Simulation summary

When the (110) surface of In3Se4 [C2/m] (7.6 Å film) is calculated with SCAN+rVV10, the theoretical electronic band gap is 0.00 eV. In experiments on In3Se4 (phase not stated), the optical gap is 0.55 eV (approximate, self-doped n-type).
When the (001) HfBa2O4 surface [I4/mmm, No. 139] (film 20.0 angstroms in thickness) is calculated with HSE06@PBE (remark: doubtful: the cell, or its vacuum, may be too small for this result), the theoretical electronic band gap is 4.07 eV.
When Lu5SbTeO12 [P1, No. 1] is calculated with rev-vdW-DF2, the theoretical electronic band gap is 1.66 eV.
When ordered Mg0.25Hg0.75Se0.25Te0.75 [Cm, No. 8] is calculated with hybrid DFT (HSE06), the theoretical electronic band gap is 0.40 eV.
We ran DFT (r2SCAN) on the (101) surface of Ti2Ni2Al [P4/mbm] (9.6 Å film) and found that its theoretical electronic band gap is 0.00 eV.
When AuAgCs2Br3Cl3 [Fmm2, No. 42] is calculated with DFT (r2SCAN), the theoretical electronic band gap is 0.61 eV.
When the (10-10) PtHf6Se2 surface [P-62m, No. 189] (film 19.2 angstroms in thickness) is calculated with HISS, the theoretical electronic band gap is 0.00 eV.
When the (110) CuAgYLa surface [F-43m, No. 216] (film 7.6 angstroms in thickness) is calculated with DFT (PBEsol), the theoretical electronic band gap is 0.00 eV.
When the (101) L10 RhV surface (film 4.3 angstroms in thickness) is calculated with rev-vdW-DF2, the theoretical electronic band gap is 0.00 eV.
When a (101) slab of Al4PtGe (film thickness ~14 Å, plane indexed on the ordered lattice, In replacing the outermost Al atoms) is calculated with DFT (r2SCAN), the theoretical electronic band gap is 0.00 eV.
When GaCoGe [F-43m, No. 216] is calculated with WC, the theoretical electronic band gap is 0.00 eV.
We ran HSEsol on the (001) CuZr4Se4S4 surface [F-43m, No. 216] (film 10.4 angstroms in thickness) and found that its theoretical electronic band gap is 0.00 eV.
We ran hybrid DFT (HSE06) on Sc5Ru4Pt [P4/mmm] and found that its theoretical electronic band gap is 0.00 eV.
When the (11-20) TlOsO3 surface [R-3, No. 148] (film 8.2 angstroms in thickness) is calculated with DFT (r2SCAN) (remark: doubtful: the gap is so narrow that the bands may be crossed or inverted), the theoretical electronic band gap is 0.13 eV.
When the (10-11) Cr6YGe6 surface [P6/mmm, No. 191] (film 7.7 angstroms in thickness) is calculated with DFT (PBEsol) (remark: doubtful), the theoretical electronic band gap is 0.00 eV. Experiment gives bulk Cr6YGe6 (P6/mmm) a band gap of 0 eV (a metal, no gap).
When the (010) ZrLi2O3 surface [Cmmm, No. 65] (film 4.7 angstroms in thickness) is calculated with HSE12s, the theoretical electronic band gap is 5.56 eV. Measurements on bulk ZrLi2O3 (C2/c) find a smallest direct gap of 5.5 eV (powder, UV-vis diffuse reflectance).
We ran MS-B86bl on GaPdLa [P-62m, No. 189] and found that its theoretical electronic band gap is 0.00 eV.
We ran DFT-LDA on the (001) Sn2Co4YGe4 surface [I-42m, No. 121] (film 8.3 angstroms in thickness) and found that its theoretical electronic band gap is 0.00 eV.
We ran SOGGA on W2BaO6 [P-31m, No. 162] and found that its theoretical electronic band gap is 0.00 eV.
We ran HISS on a (11-20) slab of NiCo2Ir (around 8 Å in thickness) and found that its theoretical electronic band gap is 0.00 eV.
We ran hybrid DFT (HSE06) on the (10-10) Ag5Au surface [P-62m, No. 189] (film 12.9 angstroms in thickness) and found that its theoretical electronic band gap is 0.00 eV.
We ran HSE12s on the (110) ordered NiGa0.8Al0.2 surface [P4/mmm, No. 123] (film 8.2 angstroms in thickness) and found that its theoretical electronic band gap is 0.00 eV.
We ran hybrid DFT (HSE06) on CuAg4 [P4/nmm, No. 129] and found that its theoretical electronic band gap is 0.00 eV.
We ran M11 on ordered Ga0.75Al0.25P0.5Sb0.125As0.375 [Cm, No. 8] and found that its theoretical electronic band gap is 5.42 eV.